Formula & Symmetry & System & Method & Remark & Static permittivity & measured \\
\hline
In$_{2}$GaAlP$_{4}$ & Cm, no. 8 & - & r2SCAN & - & 11.5 & - \\
Ta$_{2}$MgO$_{6}$ & P4$_{2}$/mnm & -3% biaxial strain in the (001) plane & r2SCAN & - & 30.3 & unstrained Ta2MgO6 (P42/mnm): static permittivity 30.3 (ceramic, microwave frequency) \\
Hg$_{2}$CdS$_{2}$Se & C2 & - & r2SCAN & - & 14.2 & - \\
CdHgC$_{4}$N$_{4}$S$_{4}$ & I$\bar{4}$ & on the lattice of HgZnC4N4S4 & r2SCAN & - & 6.3 & - \\
KBO$_{2}$ & I$\bar{4}$2d & - & r²SCAN+D3(BJ)-ATM & - & 10.5 & - \\
Zr2Pt2PbSi & R3m & - & PBEsol & doubtful & 22.3 & - \\
ZnSn$_{2}$PbS$_{4}$ & Cm & +3% biaxial strain in the (100) plane & PBEsol & doubtful & 34.4 & - \\
MgGaAlSeSTe2 & P1 & +0.5% biaxial strain in the (010) plane & PBEsol & - & 10.1 & - \\
Hf$_{3}$CaSrO$_{8}$ & Cm & - & r2SCAN & - & 14.5 & - \\
BeO$_{2}$ & Pa$\bar{3}$ & +2% biaxial strain in the (001) plane, other dimensions held & PBEsol & - & 17.5 & - \\
PbBaBO$_{3}$Br & P3 & +2.4% biaxial strain in the (0001) plane & r2SCAN & - & 9.2 & - \\
SrBaCsO$_{6}$I & R3 & - & PBEsol & - & 12.3 & - \\
Bi$_{2}$Cs$_{2}$O$_{5}$ & P1 & -2.25% uniaxial strain along [100], other dimensions held & PBEsol & - & 12.0 & - \\
CsKZrF6 & P312 & - & PBEsol & - & 6.4 & - \\
reidite (ZrSiO$_{4}$) & - & - & r2SCAN & - & 14.9 & ZrSiO4 (phase not stated): static permittivity 12.6 (at 1 MHz) \\
AgNaF$_{6}$ & R$\bar{3}$ & +2% uniaxial strain along [1-100] & PBEsol & - & 4.5 & - \\
SnTlAgClF$_{5}$ & P1 & - & PBEsol & - & 8.6 & - \\
LN-type TiZnO$_{3}$ & - & +0.8% uniaxial strain along [1-100] & r2SCAN & - & 34.2 & unstrained TiZnO3 (R-3): static permittivity 19 (ceramic, at 10 GHz) \\
Cs2ZnO2 & I4/mmm & - & PBEsol & - & 9.1 & - \\
Na$_{2}$FrAsO$_{4}$ & I$\bar{4}$2m & - & PBEsol & - & 7.4 & - \\
alpha-PbO2-type GeO2 & Pbcn & +4.5% shear strain between [010] and [100] & r²SCAN+D3(BJ)-ATM & - & 13.3 & unstrained GeO2 (P42/mnm): static permittivity 14.5 (single crystal, in the basal plane, infrared reflectance) \\
TlSbTeO$_{6}$ & P312 & -1% biaxial strain in the (0001) plane & PBEsol & - & 11.2 & - \\
ScCdAsSe & R3m & on the lattice of CdYAsSe & r2SCAN & - & 12.7 & - \\
CsSbCl$_{6}$ & R$\bar{3}$ & +1.2% biaxial strain in the (0001) plane & r2SCAN & - & 5.8 & - \\
Ga$_{2}$HgS$_{2}$Se$_{2}$ & C2 & +4.5% shear strain between [100] and [010] & PBEsol & doubtful & 12.6 & - \\
Zn$_{2}$Li$_{2}$AsP & Cm & +1.2% uniaxial strain along [100] & PBEsol & doubtful & 22.0 & - \\
Rb$_{2}$GeF$_{4}$Br$_{2}$ & I4/mmm & - & PBEsol & - & 5.0 & - \\
Sr$_{2}$KO$_{6}$I & R$\bar{3}$ & - & r²SCAN+D4 & - & 9.9 & - \\
Ag$_{2}$Lu$_{2}$Se$_{3}$S & Cm & at 2 GPa & PBEsol & - & 15.4 & - \\
NaHS & I4/m & -2.4% biaxial strain in the (001) plane & PBEsol & - & 9.9 & - \\
AgYSe$_{2}$ & P$\bar{4}$2$_{1}$m & - & r2SCAN & - & 17.1 & - \\
VScO$_{4}$ & Cmcm & - & r²SCAN+D3(BJ) & - & 13.1 & - \\